Computed values

When La<sub>4</sub>Rh<sub>3</sub> (space group No. 220) (+0.5% biaxial strain in the (110) plane) is calculated with MACE-MPA-0 (machine-learned potential), the strain energy E<sub>s</sub> is 0.303 meV/atom and the average in-plane stress (σ<sub>xx</sub> + σ<sub>yy</sub>)/2 (tensile > 0) is 0.368 GPa.

When AlGa<sub>2</sub>P<sub>2</sub>Sb (space group No. 44) (-2.25% biaxial strain in the (001) plane) is calculated with DFT-PBEsol, the a is 3.920 angstrom, the length of lattice vector b is 3.922 angstrom, the unit cell dimension c is 17.38 angstrom, the D<sub>calc</sub> is 4.351 g/cm^3, the mean nearest-neighbour (NN) spacing is 2.404 angstrom and the shortest Ga nearest-neighbour distance is 2.369 angstrom.

When ordered Sn<sub>0.25</sub>Si<sub>0.25</sub>Ge<sub>0.5</sub> (space group No. 156) (+1.2% uniaxial strain along [1-100]) is calculated with PET-MAD-S 1.6 (machine-learned potential), the strain energy E<sub>s</sub> is 0.898 meV/atom and the uniaxial stress σ (positive in tension) is 0.992 GPa.

When cubic Ba2BiTaO6 (space group Fm-3m) (+1.5% uniaxial strain along [001], other dimensions held) is calculated with PET-MAD-S 1.6+D3(BJ) (machine-learned potential), the minimum optical phonon frequency ω<sub>min</sub> at the Γ point (imaginary modes negative) is -145.4 cm^-1.

When AgAl<sub>4</sub>PtRu<sub>2</sub> (space group No. 166) is calculated with SevenNet-0 (machine-learned potential), the Voigt–Reuss–Hill shear modulus is 33.85 GPa, the Hill-averaged Young's modulus is 95.26 GPa, the elastic stiffness coefficient c<sub>11</sub> is 220.4 GPa, the elastic stiffness coefficient c<sub>12</sub> is 151.2 GPa, the elastic stiffness coefficient c<sub>13</sub> is 141.5 GPa and the elastic stiffness coefficient c<sub>33</sub> is 229.4 GPa.

Experiment gives SnO2 (P42/mnm) a = 4.737, c = 3.186 Å (rutile, diffraction). We ran DFT-PBEsol on rutile tin dioxide (space group No. 136) and found that its mean nearest-neighbour (NN) spacing is 2.062 angstrom, its a is 4.762 angstrom and its unit cell dimension c is 3.206 angstrom.

Experiment gives LiI (P63mc) an optical gap of 6.12 eV (film, exciton spectrum). When lithium iodide (space group No. 186) (-1.5% biaxial strain in the (0001) plane) is calculated with GLLB-SC, the theoretical band gap is 7.35 eV.

When pre-perovskite lead titanate (space group No. 87) (+2% uniaxial strain along [110]) is calculated with DFT-PBE, the theoretical direct gap E<sub>g</sub>,dir is 2.418 eV.